r2SCAN meta-GGA run on Ga2CuAgTe3S [Cm], (001) biaxial strain, ε = -1.5% (remark: without LO-TO splitting) finished: highest zone-center phonon = 308 cm-1
HSE06 hybrid DFT run on AuNi4 [C2/m] (remark: doubtful: the run may have ended in a false, metastable or unconverged electronic or spin state; without LO-TO splitting) finished: highest zone-center phonon = 313 cm-1
PET-MAD-S 1.6 (machine-learned potential) run on In5PdZr [P4/mmm] (remark: without LO-TO splitting) finished: highest zone-center phonon = 170 cm-1
HSE06 hybrid DFT run on Ge5Si3 [Cm], (010) biaxial strain, ε = -2% (remark: without LO-TO splitting) finished: highest zone-center phonon = 434 cm-1
HSE06 hybrid DFT run on PdPtTa2 [Cmmm] (remark: without LO-TO splitting) finished: highest zone-center phonon = 210 cm-1
GGA-PBEsol run on AlHg4 [Immm] (remark: without LO-TO splitting) finished: highest zone-center phonon = 127 cm-1
PET-OMat-S (machine-learned potential) run on CoSrF6 [R-3m], under uniaxial strain of +0.75% in the [1-100] direction (remark: without LO-TO splitting) finished: highest zone-center phonon = 578 cm-1
GGA-PBEsol run on HfAg3NaSe4 [P-43m] (remark: without LO-TO splitting) finished: highest zone-center phonon = 244 cm-1
GGA-PBEsol run on magnesium monoxide [Fm-3m], [001]–[110] shear strain: +3% (remark: without LO-TO splitting) finished: highest zone-center phonon = 389 cm-1 [experiment: unstrained MgO (rocksalt, Fm-3m): highest zone-centre phonon = 396.5 cm⁻¹ (single crystal, 295 K, infrared reflectance)]
HSE06 hybrid DFT run on Hg3Zn4Se7 [R3] (remark: without LO-TO splitting) finished: highest zone-center phonon = 209 cm-1
HSE06+D3(BJ) run on BaS2O6 [R3] (remark: without LO-TO splitting) finished: highest zone-center phonon = 1266 cm-1
HSE06 hybrid DFT run on AlIn3N3Sb [P3m1] (remark: without LO-TO splitting) finished: highest zone-center phonon = 723 cm-1
r2SCAN meta-GGA run on TiHf3P4 [P3m1], P = 7.5 GPa (remark: without LO-TO splitting) finished: highest zone-center phonon = 418 cm-1
r2SCAN meta-GGA run on rock salt magnesium selenide [Fm-3m], under uniaxial strain of -1% in the [111] direction (remark: without LO-TO splitting) finished: highest zone-center phonon = 187 cm-1
r2SCAN meta-GGA run on Ir2HfSc2 [P-3m1], +2.25% strain along [11-20], no Poisson relaxation (remark: without LO-TO splitting) finished: highest zone-center phonon = 251 cm-1
r2SCAN meta-GGA run on NiBa [P63/mmc], at the lattice parameters of BaPt (remark: without LO-TO splitting) finished: highest zone-center phonon = 112 cm-1
GGA-PBEsol run on Ni6VTiSc4 [C2/m], P = 15 GPa (remark: without LO-TO splitting) finished: highest zone-center phonon = 321 cm-1
rVV10 run on V2MgI6 [C2/m] (remark: without LO-TO splitting) finished: highest zone-center phonon = 228 cm-1
GGA-PBEsol run on rhombohedral lanthanum gallium oxide [R-3c] (remark: without LO-TO splitting) finished: highest zone-center phonon = 700 cm-1
HSE06 hybrid DFT run on Ga3InAu4Hf4 [P-43m], P = 3 GPa (remark: without LO-TO splitting) finished: highest zone-center phonon = 201 cm-1
GGA-PBEsol run on vanadium monophosphide [I41md] (remark: without LO-TO splitting) finished: highest zone-center phonon = 410 cm-1
GGA-PBEsol run on Al3Ga2Ti [P-4m2] (remark: without LO-TO splitting) finished: highest zone-center phonon = 333 cm-1
GFN1-xTB (tight binding) run on Sn5Si2C [P3m1] (remark: without LO-TO splitting) finished: highest zone-center phonon = 812 cm-1
r2SCAN meta-GGA run on Pt2Ta [I4/mmm] (remark: without LO-TO splitting) finished: highest zone-center phonon = 179 cm-1
HSE06 hybrid DFT run on RuGaGe [F-43m] (remark: without LO-TO splitting) finished: highest zone-center phonon = 185 cm-1
r2SCAN meta-GGA run on SnSi7 [I-42m] (remark: without LO-TO splitting) finished: highest zone-center phonon = 506 cm-1
HISS run on Nb3Si5As [C2] (remark: without LO-TO splitting) finished: highest zone-center phonon = 420 cm-1
GGA-PBEsol run on Al4FeTi3 [P4/mmm] (remark: without LO-TO splitting) finished: highest zone-center phonon = 357 cm-1
EAM (force field) run on AlCu2Co2 [I4/mmm] (remark: without LO-TO splitting) finished: highest zone-center phonon = 301 cm-1
GGA-PBEsol run on ZnNiLa2 [Fm-3m] (remark: without LO-TO splitting) finished: highest zone-center phonon = 137 cm-1
GGA-PBEsol run on LuYRbF7 [Amm2], at the lattice parameters of CsYLuF7 (remark: without LO-TO splitting) finished: highest zone-center phonon = 486 cm-1
HSE06 hybrid DFT run on Sc2SbAsO6 [R3m] (remark: without LO-TO splitting) finished: highest zone-center phonon = 772 cm-1